Simulation summary

* Fe2Ni3 (C2/m): GGA-PBEsol near-Fermi-level density of states (DOS, window half-width ≈ 0.4 eV) 0.983 states/eV per atom, degree of spin polarisation around EF -48.61 %, Hill shear modulus 94.70 GPa, Young's modulus (Voigt–Reuss–Hill average) 247.7 GPa, maximum spin magnetic moment on a single atom 2.627 Bohr magnetons, VRH Poisson's ratio 0.308
* (100) LaPtGe₃ surface (#107), 4.5 Å film: HSE computed VBM–CBM gap 0.00 eV
* (001) Rh₄Pd surface (#71), 6.7 Å film: HSE computed VBM–CBM gap 0.00 eV
* Hf2CoSn (P21/m), (100) surface, 5.4 Å film: HSE E_vac − EF 4.21 eV
* 1T-PtS₂, substitutional cobalt impurity at the platinum site (CoPt), 11.1% Co: HSE computed max. energy gap near EF 0.746 eV, computed occupied-unoccupied gap 0.000 eV [measured: undoped PtS2 (P-3m1): band gap 0.7 eV (powder, quoted from Hulliger)]
* In₂AlSb₃ (#59), neutral fluorine interstitial (Fᵢ), 24-atom cell, from the pure elements: HSE (remark: doubtful: it includes the strain energy of another functional's geometry) formation energy E_f -3.12 eV
* CoNi4 (I4/m), (110) surface, 3.9 Å film: r²SCAN+rVV10 (remark: doubtful: it includes the strain energy of another functional's geometry) surface formation energy 2.96 J/m2
* ThSi2-type YSi2 (I41/amd), Ag substituting for Si, 1 in 20: r²SCAN+SOC near-Fermi-level density of states (DOS, window half-width ≈ 0.4 eV) 0.390 states/eV per atom
* (100) K₂NaNbSe₄ surface (#121), 8.0 Å film: r²SCAN (remark: doubtful: the cells may differ in a second way, such as a distortion that only some of them made, so their differences needn't come from the stated change) surface formation energy 0.20 J/m2
* CoSeS (P3m1), sheet, 3 layers: HSE (remark: doubtful) E_vac − EF 5.97 eV
* Na₂GeSe₃ (#14), substitutional bromine impurity at the selenium site (BrSe) (site 2 of 3), 1 in 24: LDA total magnetization of the cell 0.998 Bohr magnetons, maximum spin magnetic moment on a single atom 0.138 Bohr magnetons
* CdZn2S2Se (P63mc), (10-10) surface, 3.4 Å film: vdW-DF3-opt2 (remark: doubtful: it includes the strain energy of another functional's geometry) surface formation energy 0.39 J/m2
* (110) WMoGe₂Si₂ surface (#123), 6.9 Å film: HSE12s+SOC (remark: doubtful: it includes the strain energy of another functional's geometry) surface formation energy 2.32 J/m2
* KNaMg₂Bi₂ (#99): TASK computed VBM–CBM gap 1.97 eV
* (100) CaAu₂Al surface (#62), 11.2 Å film: HSE E_vac − EF 4.22 eV
* BiSbTe₃ (#160): r²SCAN+D4 (remark: doubtful: it includes the strain energy of another functional's geometry) formation energy -0.20 eV atom⁻¹